r²SCAN run on Ta2V2C3 (001) in C2/m, 10.0 Å thick film finished: computed band gap = 0.00 eV
HSE06 run on V3SiC (001) in Pnma, 16.7 Å thick film finished: computed band gap = 0.00 eV
HSE12 run on YScCu2Ga2 in P-3m1 finished: computed band gap = 0.00 eV
HSE06 run on Zr5VRu4 (110) in P4/mmm, 9.1 Å thick film finished: computed band gap = 0.00 eV
PBEsol+DMFT run on CrIr (100) in Cmmm, 8.6 Å thick film finished: computed band gap = 0.00 eV
vdW-DF-C09 run on Cu3Al (0001) in P6_3/mmc, 8.4 Å thick film finished: computed band gap = 0.00 eV
optB88-vdW run on MnFeAlB2 in C2/m finished: computed band gap = 0.00 eV
r²SCAN run on CaPuO4 in R-3m (remark: doubtful) finished: computed band gap = 0.00 eV
LDA run on MgPb4Se5 in C2/m finished: computed band gap = 0.46 eV
HSE06 run on Hf2AlN MAX phase (11-20), 7.9 Å thick film finished: computed band gap = 0.00 eV
vdW-DF2 run on Np2Ni2In (100) in P4/mbm, 7.0 Å thick film (remark: not the ground state) finished: computed band gap = 0.00 eV
LDA run on NaCaTa2N4 in P2/m finished: computed band gap = 0.00 eV
HISS+SOC run on Au2SnBi in Pmmn finished: computed band gap = 0.00 eV
r²SCAN run on HfTa5Mo6 in Immm finished: computed band gap = 0.00 eV
r2SCAN+D3(BJ) run on BaAsF in Cmcm finished: computed band gap = 0.00 eV
HSE12s run on SnGe4Si in Cm finished: computed band gap = 0.75 eV
HSE06 run on LaPdIn2 in Cmcm finished: computed band gap = 0.00 eV
HSE06 run on MgCdHf2Pt3 in Pm finished: computed band gap = 0.00 eV
HISS run on MgB (11-20) in R-3m, 9.4 Å thick film finished: computed band gap = 0.00 eV
LDA run on KAu2AsO4 in I-42m finished: computed band gap = 0.00 eV
r²SCAN run on Pb4SnS5 in I4/m, (100) surface, 9.3 Å film (remark: doubtful: the cells may differ in a second way, such as a distortion that only some of them made, so their differences needn't come from the stated change) finished: computed band gap = 1.34 eV; vs measured: bulk Pb0.8Sn0.2S (alloy, Pnma): band gap = 1.22 eV (295 K, diffuse reflectance)
r²SCAN run on Sc3NiAl3Si2 in P-62m finished: computed band gap = 0.00 eV
r2SCAN+SOC run on AuAg8 (110) in I4/mmm, 6.1 Å thick film finished: computed band gap = 0.00 eV
r²SCAN run on Ni3Cu5In4 (10-10) in P-3m1, 3.7 Å thick film finished: computed band gap = 0.00 eV
GGA-PBEsol run on Hf4CuZn3 in P4/mmm finished: computed band gap = 0.00 eV
GGA-PBEsol run on Ca4Mg (001) in I4/m, 10.0 Å thick film finished: computed band gap = 0.00 eV
HSE06 run on Ir3Rh, thin (111)-oriented layer, roughly 9 Å in thickness, outermost Rh sites occupied by Fe finished: computed band gap = 0.00 eV
r²SCAN run on Fe10Si, (100) film, about 10 Å thick, with Co for the outermost Fe finished: computed band gap = 0.00 eV
HSE06 run on KAgSe in P4/nmm finished: computed band gap = 1.44 eV
LDA run on MoCr4 in I4/m, (100) surface, 6.5 Å film finished: computed band gap = 0.00 eV
HISS run on CoSb2-type RhP2 (100), 10.6 Å thick film finished: computed band gap = 0.40 eV; vs measured: bulk RhP2 (P21/c): optical gap = 1.0 eV (300 K, direct, approximate)
HSE12 run on Y5ScAl4 (110) in P4/mmm, 7.5 Å thick film finished: computed band gap = 0.00 eV